| Crystal | Space group | Case | Theory | Volume [Å³ per atom] | experiment |
|---|---|---|---|---|---|
| TaAu₆Ag | No. 12 | - | SevenNet-l3i5 (machine-learned potential) | 17.9 | - |
| NiPd₂Fe | No. 123 | +2% biaxial strain in the (001) plane | MACE-MPA-0 (machine-learned potential) | 13.8 | - |
| BiVF₆ | No. 225 | - | PBEsol | 18.4 | - |
| GaAl3B2N6 | P3m1 | at 2.5 GPa | r2SCAN | 9.0 | - |
| La5Bi4Sb | Immm | - | PET-OMat-S (machine-learned potential) | 36.6 | - |
| Hf2TiRu | P4/mmm | +0.75% biaxial strain in the (001) plane | r2SCAN | 18.4 | - |
| V2TiS4Se2 | P3m1 | - | rev-vdW-DF2 | 19.0 | - |
| IrPt₄Ni₃Si₄ | No. 6 | - | SevenNet-0 (machine-learned potential) | 13.2 | - |
| SrInGaO₄ | No. 74 | - | SevenNet-l3i5 (machine-learned potential) | 14.3 | - |
| In2Si2O7 | Fd-3m | +2% biaxial strain in the (001) plane | r2SCAN | 9.8 | unstrained In2Si2O7 (C2/m): volume = 11.89 Å³/atom (300 K, diffraction) |
| ScCr₂Ge₂ | No. 139 | -0.5% biaxial strain in the (001) plane | PBEsol | 15.5 | - |
| In₄N₃P | No. 160 | - | PBEsol | 17.6 | - |
| CoPt₄Ni₃ | No. 139 | at 4.5 GPa | WC | 12.8 | - |
| Ga4Sb4P5As3 | Pmm2 | - | r2SCAN | 22.3 | - |
| SnGe₂ | No. 20 | - | r2SCAN | 24.2 | - |
| diamond-cubic Ge | Fd-3m | - | GFN1-xTB (tight binding) | 24.4 | volume = 22.63 Å³/atom (298 K, diffraction) |